Computed values

TM gives SrMg2SbBi (P3m1, #156) an atomic volume of 30.5 Å³/atom.
r2SCAN meta-GGA predicts that ScTaO4 (C2/c, #15) has an atomic volume of 11.0 Å³/atom.
SCAN+rVV10 predicts that AgCuMgSiSe4 (I-4) has an atomic volume of 23.0 Å³/atom.
PET-OMat-S (machine-learned potential) predicts that GaSeS (Pmna, #53) has an atomic volume of 25.2 Å³/atom.
DFT (PBEsol) predicts that chalcopyrite CuGaTe2 (-1.5% uniaxial strain along [110]) has an atomic volume of 26.6 Å³/atom.
DFT (PBEsol) gives InGaAl4N5As (Cm, #8) an atomic volume of 13.0 Å³/atom.
r2SCAN+D3(BJ) gives BeZn3SeTeS2 (Pmm2, #25) an atomic volume of 20.6 Å³/atom.
When InPO4 (Cmcm) is measured, the volume is 11.75 Å³/atom (diffraction). optB86b-vdW predicts that CrVO4-type InPO4 (remark: doubtful: it relaxed to a cell whose proportions differ from the given one's by over 8%) has an atomic volume of 11.6 Å³/atom.
r2SCAN+rVV10 gives SnGe3Te4 (P3m1) an atomic volume of 32.1 Å³/atom.
WC predicts that BaYNO (P4/mmm, #123) has an atomic volume of 17.8 Å³/atom.
MS1 gives KCuF2 (I-42d, #122) an atomic volume of 16.1 Å³/atom.
HSE06 hybrid DFT predicts that Ba2PtH4 (I4/mmm, #139) has an atomic volume of 17.6 Å³/atom.
r2SCAN meta-GGA predicts that BaMg2Bi2O8 (R-3, #148) has an atomic volume of 14.7 Å³/atom.
HSE06 hybrid DFT gives WGa2 (R-3m, #166) an atomic volume of 16.5 Å³/atom.
HSE12 gives In3Al4P4Sb3 (R3m, #160) an atomic volume of 26.0 Å³/atom.
Experimentally, unstrained ZnS (10-layer polytype, P63mc) has a volume of 19.76 Å³/atom (diffraction). DFT (PBEsol) predicts that ZnS (P3m1, #156) (+2% biaxial strain in the (11-20) plane) has an atomic volume of 19.7 Å³/atom.
MACE-MPA-0 (machine-learned potential) gives Ba2YLuO5 (P1, #1) an atomic volume of 18.7 Å³/atom.
Experiment gives unstrained ZrGeO4 (I41/a) a volume of 10.41 Å³/atom (diffraction). r2SCAN meta-GGA predicts that ZrGeO4 (Cmmm, #65) (-0.75% biaxial strain in the (001) plane) has an atomic volume of 11.0 Å³/atom.
DFT (PBEsol) predicts that Mg3ZnSe3Te (Pm, #6) has an atomic volume of 26.8 Å³/atom.
WC predicts that AlSnCu (Ima2) has an atomic volume of 17.4 Å³/atom.
SCAN predicts that Ta4WRu3 (I4/mmm, #139) has an atomic volume of 15.7 Å³/atom.
Experimentally, SrGa2Te4 (Cccm) has a volume of 32.54 Å³/atom (diffraction). DFT (PBEsol) gives SrGa2Te4 (I422, #97) an atomic volume of 31.6 Å³/atom.
revTPSS predicts that Rb2NaInCl6 (Fm-3m, #225) has an atomic volume of 29.3 Å³/atom.
When BaTeO3 (P21/m) is measured, the volume is 18.76 Å³/atom (diffraction). DFT (PBEsol) gives BaTeO3 (P2_1/m, #11) an atomic volume of 18.2 Å³/atom.